Simulation summary

## Sr2HfZrO6 in P4/mcc
PBE0 results
calculated band gap: 6.20 eV

## CdHgSSe in P3m1
LDA results
lattice parameter a: 4.181 Å
c: 6.848 Å
density: 6.790 g/cc
nearest-neighbor distance averaged over all atoms: 2.540 Å
shortest bond length from Se to its first coordination sphere: 2.605 Å
first-shell Se bond distance (max.): 2.618 Å

## Mg4STe3 in P-4m2, +0.75% biaxial strain parallel to (001)
optB88-vdW results
calculated band gap: 2.36 eV

## InS in P6_3/mmc, P63/mmc before relaxation
r²SCAN+rVV10 results
calculated band gap: 1.25 eV
lab value: InS (orthorhombic, Pnnm): band gap = 2.07 eV (4.2 K)

## NiAs-type PtSn in P63/mmc
PBE results
mean atomic volume: 20.8 Å³/atom
lab value: volume = 19.78 Å³/atom (diffraction)

## ZrAlInC in P-6m2
PET-OMat-S (machine-learned potential) results
formation enthalpy: -0.28 eV atom⁻¹

## WZ GaAs, at 2 GPa
PBE0 results
calculated E_g^dir: 1.680 eV
lab value: GaAs (F-43m) at ambient pressure: band gap = 1.42 eV (298 K, direct)

## Nb2TiN3 in P2/m, fixed Hf2TiN3 cell
PBE results
nearest-neighbor distance averaged over all atoms: 2.214 Å
⟨d_NN⟩ (Nb site, 6-fold coordination): 2.242 Å

## MgZn2O3 in C2/m, +1.5% biaxial strain in the (001) plane
PBEsol results
lattice parameter a: 15.85 Å
lattice parameter b: 3.056 Å
c: 5.168 Å
density: 5.729 g/cc
nearest-neighbor distance averaged over all atoms: 2.131 Å
shortest bond length from O to its first coordination sphere: 2.123 Å

## Re2S3Se in P3m1
r2SCAN results
remark: doubtful: it includes the strain energy of another functional's geometry
formation enthalpy: -0.27 eV atom⁻¹

## TaMoN2 in P4/mmm
MACE-MPA-0 (machine-learned potential) results
elastic constant C11: 349.4 GPa
elastic constant C12: 453.7 GPa
elastic constant C13: 198.3 GPa
elastic constant C33: 509.7 GPa
elastic constant C44: -42.78 GPa

## ZnPbPAs in R3m
PBE results
electronic density of states near the Fermi level (within about 0.2 eV): 0.187 states/eV per atom
Fermi velocity averaged over the Fermi surface: 4.654 10⁵ m/s

## ZrTiO4 in I-4m2, under uniaxial strain of +1.2% in the [110] direction
PBEsol results
strain averaged over the two transverse directions: -0.498 %

## HfTi3N4 in Pm-3m
r2SCAN results
formation enthalpy: -1.95 eV atom⁻¹

## PbTiBr6 in R3
PBE+D3(BJ) results
density: 4.800 g/cc
nearest-neighbor distance averaged over all atoms: 2.581 Å
lattice parameter a: 7.051 Å
c: 17.70 Å
mean radius of the first coordination shell around the bromine site: 2.527 Å

## BaMg2P2 in P-3m1
HSEsol results
calculated band gap: 1.75 eV

## K2NiCrF7 in Imma
PBE+U results
largest single-site spin moment (m_max): 2.930 μ_B

## double perovskite Ba2ZnMoO6, at 12 GPa
HSE06@PBE results
calculated E_g^dir: 4.233 eV

## CdZn3S3Se in Pm, +1.5% biaxial strain in the (001) plane, other dimensions held
PBEsol results
nearest-neighbor distance averaged over all atoms: 2.378 Å
shortest bond length from Zn to its first coordination sphere: 2.320 Å
first-shell Zn bond distance (max.): 2.489 Å

## Ca2CrO2Cl2 in I4/mmm
PBE results
remark: not the ground state
mean atomic volume: 17.0 Å³/atom

## rock-salt InAs in Fm-3m
PET-MAD-S 1.6 (machine-learned potential) results
elastic Debye temperature θ_D: 245.7 K
lab value: InAs (sphalerite, F-43m): Debye temperature = 249 K (0 K)

## Ti5SnN6 in C2/m, +4.5% biaxial (001) strain at constant perpendicular cell length
PET-MAD-S 1.6 (machine-learned potential) results
strain-induced change in total energy: 69.83 meV/atom
average in-plane stress (tensile positive): 22.48 GPa

## AuLi2AsTe4 in P-42m
PBEsol results
electronic density of states near the Fermi level (within about 0.2 eV): 0.381 states/eV per atom

## K2HgO2 in I4/mmm, +0.5% uniaxial strain along [110]
HSE06@PBE results
calculated E_g^dir: 3.789 eV